Calculated properties

According to B3LYP, AlN has a calculated smallest valence-to-conduction band separation at the same k-point of 6.12 eV. In experiments on it, the band gap is 5.9 eV. At the B3LYP level, cubic Rb2SnBr6 (on the r2SCAN+rVV10 structure) shows a calculated smallest valence-to-conduction band separation at the same k-point of 2.49 eV. According to PBE+D3, PbBrF [P4/nmm] has a calculated smallest valence-to-conduction band separation at the same k-point of 2.63 eV. According to r²SCAN+D4, zircon-type NdVO4 (remark: 4f levels left out) has a calculated smallest valence-to-conduction band separation at the same k-point of 3.39 eV. Experimentally, it has a band gap of 3.72 eV (zircon, single crystal, optical absorption). At the LAK level, Mn2O3 [Pbca] shows a calculated smallest valence-to-conduction band separation at the same k-point of 0.58 eV. Experimentally, Mn2O3 (ζ, perovskite, P-1) has a band gap of 0.45 eV (direct). At the PBE0 level, tolbachite (CuCl2) shows a calculated smallest valence-to-conduction band separation at the same k-point of 3.82 eV. According to DFT (r2SCAN), TlSe-type TlS has a calculated smallest valence-to-conduction band separation at the same k-point of 1.31 eV. Measurements on TlS (TlS II, α-NaFeO2 type, R-3m) find an optical gap of 1.0 eV (298 K, high-pressure phase retained at ambient pressure, uncertainty 0.1 eV, optical absorption). At the AM05 level, berthierite (FeSb2S4) [Pnma] shows a calculated smallest valence-to-conduction band separation at the same k-point of 0.46 eV. According to r²SCAN+D4, o-SiP has a calculated smallest valence-to-conduction band separation at the same k-point of 1.59 eV. As measured, it has a band gap of 1.71 eV. According to r²SCAN+D4, pyrite-type RuS2 [Pa-3] has a calculated smallest valence-to-conduction band separation at the same k-point of 1.15 eV. As measured, RuS2 (Pa-3) has a smallest direct gap of 1.85 eV. At the G0W0 from r²SCAN level, Pb2O3 [P21/c] (on the r2SCAN structure) shows a calculated smallest valence-to-conduction band separation at the same k-point of 2.32 eV. At the B3LYP level, YCl3 [C2/m] (remark: it relaxed far from the starting structure) shows a calculated smallest valence-to-conduction band separation at the same k-point of 6.86 eV.